First-principles data

| Compound | Space group | System | Method | Remark | Result | measured |
|---|---|---|---|---|---|---|
| PdCd | P4/mmm | - | PBEsol | - | a 2.998 Å; unit cell dimension c 3.665 Å | a = 3.028, c = 3.631 Å (diffraction) |
| Os1 P1 Ti1 | P$\bar{6}$2m | - | r²SCAN | - | a 6.230 Å; unit cell dimension c 3.704 Å | a = 6.285, c = 3.625 Å (powder X-ray diffraction) |
| La-doped polar orthorhombic Hf$_{0.5}$Zr$_{0.5}$O$_2$ (Pca2₁) with La on 6.25% of cation sites and charge-compensating vacancies on 1.56% of O sites | - | (111) film, ε$_{xx}$ = ε$_{yy}$ = -3%, single SQS cell (Hf$_{15}$Zr$_{15}$La$_2$O$_{63}$) | r2SCAN+rVV10 | not checked against measurements | lattice constant a 5.213 Å; lattice constant b 5.027 Å; c-axis length 5.085 Å | - |
| cation-deficient wurtzite Al$_{0.67}$Sc$_{0.33}$N with 6.25% of cation sites vacant to compensate Hf on 18.8% of cation sites | - | cell and ions relaxed to zero stress, single Al$_{20}$Sc$_{16}$Hf$_9$N$_{48}$ SQS cell | HSE06 | not checked against measurements | lattice constant a 3.488 Å; c-axis length 4.569 Å | - |
| layered hexagonal (held flat) AlN with Gd on 8.33% of the cation sites | - | stress-free, one quasi-random Al44Gd4N48 cell | r²SCAN | not checked against measurements | lattice constant a 3.356 Å; c-axis length 4.275 Å | - |
| Ga5 Mg2 | I4/mmm | - | r²SCAN | - | a 8.575 Å; unit cell dimension c 7.059 Å | a = 8.627, c = 7.111 Å (Ga5 Mg2 type, tI28) |
| Mg/Sn co-doped rocksalt AlN with 4.17% Mg and 4.17% Sn on the cation sites | - | cell and ions relaxed to zero stress, single Al$_{44}$Mg$_2$Sn$_2$N$_{48}$ SQS cell | PBEsol | not checked against measurements | lattice constant a 4.085 Å | - |
| wurtzite Ga$_{0.75}$Sc$_{0.25}$N with 16.7% Gd on the cation sublattice | - | cell and ions relaxed to zero stress, single Ga$_{28}$Sc$_{12}$Gd$_8$N$_{48}$ SQS cell | PBEsol | not checked against measurements | lattice constant a 3.394 Å; c-axis length 5.222 Å | - |
| rutile cell of 8 TiO$_2$ formula units with substitution of 1 Al for Ti and 1 F for O | - | coherent (110) epitaxy on RuO$_2$, most stable of the configurations tested, Cm, axes in the ideal rutile setting with a ≤ b | LDA | not checked against measurements | a 4.448 Å; lattice parameter b 4.448 Å; cell length c 3.077 Å; V/Z 30.43 Å^3; maximum deviation from 90° of the angles between lattice vectors 1.2 ° | - |
| Ca-doped polar orthorhombic Hf$_{0.5}$Zr$_{0.5}$O$_2$ (Pca2₁) with Ca on 3.12% of cation sites and charge-compensating vacancies on 1.56% of O sites | - | (111) film, ε$_{xx}$ = ε$_{yy}$ = -2%, single SQS cell (Zr$_{16}$Hf$_{15}$CaO$_{63}$) | r2SCAN+rVV10 | not checked against measurements | lattice constant a 5.207 Å; lattice constant b 5.014 Å; c-axis length 5.053 Å | - |
| AlB2-type LuB$_2$ | - | - | RPBE | - | a 3.257 Å; unit cell dimension c 3.727 Å | a = 3.246, c = 3.704 Å (hexagonal) |
| rock salt AlN with Sc on 25% of the cation sites | - | stress-free, one quasi-random Al36Sc12N48 cell | r²SCAN | - | lattice constant a 4.175 Å | - |
| D022-TiGa3 | I4/mmm | - | RPBE | - | a 3.840 Å; unit cell dimension c 8.902 Å | a = 3.795, c = 8.748 Å (diffraction) |
| Al2 Li1 Rh1 | Fm$\bar{3}$m | - | RPBE | - | a 6.078 Å | a = 5.977 Å (diffraction) |
| perovskite CaZrO3 | - | (111) film at -2% biaxial strain, space group P21/c, pseudocubic axes a ≤ b ≤ c | PBEsol | not checked against measurements | a 3.935 Å; lattice parameter b 3.984 Å; cell length c 3.984 Å; V/Z 62.39 Å^3; average cation–anion–cation bond angle between linked octahedra 144.3 °; maximum deviation from 90° of the angles between lattice vectors 2.1 ° | - |
| B1-phase AlN with Sc occupying 27.1% of cation sites | - | cell and ions relaxed to zero stress, single Al$_{35}$Sc$_{13}$N$_{48}$ SQS cell | PBEsol | - | lattice constant a 4.181 Å | - |